First-principles data

CoFe in Pmm2, -3% biaxial strain in the (001) plane, other dimensions held; MACE-MPA-0 (machine-learned potential); strain-induced change in total energy: 34.09 meV atom⁻¹; average in-plane stress (tensile positive): -16.76 GPa
rock-salt ZrN in Fm-3m, -1.5% biaxial strain in the (001) plane; DFT-PBE; volume: 11.9 A^3/atom; vs experiment: unstrained ZrN (Fm-3m): volume = 11.99 Å³/atom (diffraction)
Rh<sub>2</sub>Ag<sub>3</sub>LiO<sub>6</sub> in C2/m, monoclinic, +3% uniaxial strain along [001]; DFT-PBE; lattice parameter a: 5.294 Å; length of lattice vector b: 9.089 Å; c-axis length: 6.734 Å; density: 6.842 g/cm3; mean nearest-neighbour distance: 2.049 Å; minimum distance from Rh to its nearest neighbors: 2.003 Å
ordered Mg<sub>0.5</sub>Hg<sub>0.5</sub>Se<sub>0.5</sub>Te<sub>0.5</sub> in R3m, rhombohedral, -1.5% uniaxial strain along [1-100]; DFT-PBEsol; lattice parameter a: 4.395 Å; c-axis length: 21.52 Å; density: 5.904 g/cm3; mean nearest-neighbour distance: 2.669 Å; minimum distance from Mg to its nearest neighbors: 2.617 Å; largest Mg–ligand distance in the first coordination shell: 2.812 Å
rhombohedral Al<sub>4</sub>C<sub>3</sub> in R-3m, rhombohedral; DFT-PBEsol; volume: 11.5 A^3/atom; vs experiment: volume = 11.42 Å³/atom (diffraction)
BiInLiCl in P-6m2, hexagonal; DFT-r2SCAN (remark: doubtful); electronic DOS in a window of about ±0.2 eV centered on the Fermi energy: 0.869 states/eV per atom
ScTlSSe in R3m, rhombohedral; SevenNet-l3i5 (machine-learned potential) (remark: without LO-TO splitting); highest-frequency Γ mode without LO–TO splitting: 261 cm⁻¹
Mn2TeSe in R-3m; DFT (LDA); maximum spin magnetic moment on a single atom: 4.141 μ_B